Q: What does LDA (VWN) give for Ni<sub>2</sub>MnSn (Fm-3m) (at the lattice parameters of Ni<sub>2</sub>MnGa)?
A: The near-Fermi-level density of states (DOS, window half-width ≈ 0.2 eV) is 0.678 states/eV per atom, the ⟨v<sub>F</sub>⟩ is 4.108 10⁵ m/s, the spin polarization ratio near the Fermi energy is -30.61 % and the highest spin magnetic moment among all atomic sites is 3.151 μB.

Q: What does PBE+D3(BJ) give for ZrPtSe<sub>4</sub> (P-3m1)?
A: The atomic volume is 22 A^3/atom.

Task: estimate the PBEsol result for Zn3P2O8 (C2/c) (remark: doubtful).
Answer: harmonic mean of the directional hole effective masses 3.402 m₀

Q: What does PET-MAD-S 1.6 (machine-learned potential) give for LaPt<sub>2</sub>Si (R-3m) (ε_[11-20] = -1%, uniaxial)?
A: The atomic volume is 20 A^3/atom.

Task: estimate the PBEsol result for alpha-Al<sub>2</sub>O<sub>3</sub>.
Answer: conduction-band effective mass 0.38 m₀

Q: What does HSEsol give for LuTaO<sub>4</sub> (Pnc2)?
A: The calculated E<sub>gap</sub> is 5.3 eV.

Task: estimate the r2SCAN+rVV10 result for Co<sub>3</sub>NiSiPb (P3m1) (ε_[0001] = -0.5%, uniaxial).
Answer: near-Fermi-level density of states (DOS, window half-width ≈ 0.2 eV) 0.686 states/eV per atom, spin polarization ratio near the Fermi energy -54.38 % and highest spin magnetic moment among all atomic sites 1.364 μB

Q: What does PBE give for CsLiAu2Cl6 (I-4m2)?
A: The harmonic mean of the directional hole effective masses is 0.186 m₀.

Task: estimate the PBEsol result for TiWAl<sub>6</sub> (P4/mmm).
Answer: near-Fermi-level density of states (DOS, window half-width ≈ 0.2 eV) 0.346 states/eV per atom, G<sub>H</sub> 97.21 GPa, VRH Young's modulus 234.2 GPa, stiffness matrix element C11 222.3 GPa, stiffness matrix element C12 121.9 GPa and stiffness matrix element C13 55.99 GPa

Task: estimate the PBE result for cubic TiO<sub>2</sub> (Fm-3m).
Answer: G<sub>H</sub> 82.92 GPa, VRH Young's modulus 223.9 GPa, structural energy difference relative to the P3121 form 233.5 meV/atom and ν<sub>H</sub> 0.350
In the lab, TiO2 (phase not stated) shows a Young's modulus of 282 GPa (ceramic, 298 K, extrapolated to zero porosity) and a Poisson's ratio of 0.268 (single crystal). In the lab, TiO2 (rutile, P42/mnm) shows a shear modulus of 112.4 GPa (ultrasonic).

Task: estimate the PBEsol result for Mg<sub>2</sub>CdZn<sub>3</sub>O<sub>6</sub> (Pmmm) ((001) biaxial strain, ε = -1.6%).
Answer: strain energy 5.340 meV/atom and direction-averaged in-plane stress σ<sub>ip</sub> (positive for tension) -5.052 GPa

Q: What does Stillinger-Weber (force field) give for zinc-blende ZnTe ((001) biaxial strain, ε = -1.2%)?
A: The atomic volume is 28 A^3/atom.
In experiments on unstrained ZnTe (F-43m), the volume is 28.22 Å³/atom (diffraction).